Calculated properties

SnGe2N4 (space group Pm, #6) by MACE-MPA-0 (machine-learned potential) => bulk modulus B0 115 GPa
PbZrO3 (space group P4mm, #99) by DFT (r2SCAN) => atomic volume 14.6 A^3/atom [experiment: PbZrO3 (Pbam): volume 14.25 Å³/atom (300 K, diffraction)]
rocksalt NbC (space group Fm-3m, #225), -1.6% (001) biaxial strain by MEAM (force field) => atomic volume 11.6 A^3/atom [experiment: unstrained NbC (Fm-3m): volume 11.16 Å³/atom (diffraction)]
PtBi2 (space group P31m, #157) by DFT (r2SCAN) => electronic density of states near the Fermi level (within about 0.4 eV) 0.403 states/eV per atom
HfTa2NbN4 (space group Cmmm), at 6 GPa by DFT (PBEsol) => electronic density of states near the Fermi level (within about 0.2 eV) 0.375 states/eV per atom
Al4PAs2Sb (space group Amm2, #38) by SevenNet-l3i5+D3(BJ) (machine-learned potential) (remark: without LO-TO splitting) => highest Γ-point phonon frequency 383 cm-1
Sr3HfTiO7 (space group I4mm, #107), +2.4% (001) biaxial strain, out-of-plane dimension fixed by PBE0 => calculated direct band gap 4.329 eV
ScInN2 (space group R-3m), +1% biaxial strain in the (0001) plane by DFT (PBEsol) => unit-cell parameter a 3.266 Å, unit-cell edge length c 31.21 Å, mass per unit volume 6.488 g/cm3, mean nearest-neighbour distance 2.277 Å, minimum first-shell distance around N 2.245 Å, first-shell N bond distance (max.) 2.323 Å
monoclinic Rb2MoO4 by DFT (PBE) (remark: doubtful) => me* 2.21 m_e
PaOBr3 (space group C2/m, #12) by hybrid DFT (HSE06) => calculated direct band gap 3.145 eV
ordered MoS1.5Se0.5 (space group P-3m1, #164), P-3m1-ordered, unlike-pair fraction 20% by MACE-MPA-0+D3(BJ) (machine-learned potential) => formation enthalpy -0.91 eV per atom
LaAlGe (space group I41md, #109) by DFT (PBE) (remark: doubtful) => electronic density of states near the Fermi level (within about 0.2 eV) 0.232 states/eV per atom
ordered ZnS0.8Se0.2 (space group Cm, #8) by MACE-MPA-0 (machine-learned potential) (remark: without LO-TO splitting) => highest Γ-point phonon frequency 307 cm-1
ReSTe (space group R3m, #160) by PBE+D3(BJ) => atomic volume 20.1 A^3/atom [experiment: ReSTe (F-43m): volume 21.19 Å³/atom (diffraction)]
GeTi2SnO6 (space group P4/mmm, #123) by DFT (PBEsol) => formation enthalpy -2.17 eV per atom
La3ScO6 (space group R3, #146) by hybrid DFT (HSE06) => calculated Eg 5.59 eV
half-Heusler TiCoAs by r²SCAN+rVV10 => me* 2.58 m_e
HfZr3O8 (space group P-4m2), +4.5% shear strain between [001] and [110] by PBE0@PBE => calculated Eg 6.90 eV
β′-TaRu, initial structure: P4/mmm by DFT (PBEsol) => electronic density of states near the Fermi level (within about 0.2 eV) 0.985 states/eV per atom, mean carrier speed at the Fermi energy 4.978 10⁵ m/s
ordered InSe0.5S0.5 (space group P-6m2, #187) by PBE+D3(BJ) (remark: without LO-TO splitting) => highest Γ-point phonon frequency 273 cm-1
In2Al2AsPSb2 (space group Pmm2, #25) by DFT (PBE) => atomic volume 28.8 A^3/atom
Cs2CuGaCl6 (space group Fm-3m) by LDA (VWN) => calculated Eg 0.00 eV
SnSi5C2Ge4 (space group Cm) by DFT (r2SCAN) => calculated Eg 0.00 eV
LaTa3O9 (space group C2/m, #12), uniaxially strained by -1.6% along [001] by DFT (PBEsol) => unit-cell parameter a 16.59 Å, lattice constant b 5.563 Å, unit-cell edge length c 9.518 Å, mass per unit volume 7.543 g/cm3, mean nearest-neighbour distance 2.000 Å, minimum first-shell distance around La 2.612 Å
AsSb3 (space group Cm, #8), -1% (100) biaxial strain by DFT-LDA => electronic density of states near the Fermi level (within about 0.2 eV) 0.177 states/eV per atom, mean carrier speed at the Fermi energy 5.152 10⁵ m/s, total energy per atom referenced to zero strain 2.657 meV/atom, average in-plane stress (tensile positive) -1.145 GPa
MnNi3F8 (space group P2/m, #10), -2.4% (001) biaxial strain, out-of-plane dimension fixed by LDA+U => largest on-site spin moment 4.598 μ_B
Pb2NbSnO6 (space group Pmm2, #25) by MACE-MPA-0 (machine-learned potential) => formation enthalpy -1.84 eV per atom
WNbO4 (space group Cmmm, #65) by DFT (PBE) => mass per unit volume 8.093 g/cm3, mean nearest-neighbour distance 2.009 Å, unit-cell parameter a 7.041 Å, lattice constant b 7.099 Å, unit-cell edge length c 2.797 Å, mean distance d_avg of the 6 nearest atoms from the Nb site 2.075 Å
InScAl2O6 (space group Imm2) by DFT (PBEsol) => calculated Eg 2.40 eV
Y4P2Te3 (space group P-43m, #215) by PET-MAD-S 1.6 (machine-learned potential) => atomic volume 36.2 A^3/atom
HfSnGeSiSe8 (space group P2, #3) by DFT (PBEsol) => electronic density of states near the Fermi level (within about 0.4 eV) 0.367 states/eV per atom
EuV6Sn6 (space group P6/mmm, #191) by PBE+U => formation enthalpy -0.13 eV per atom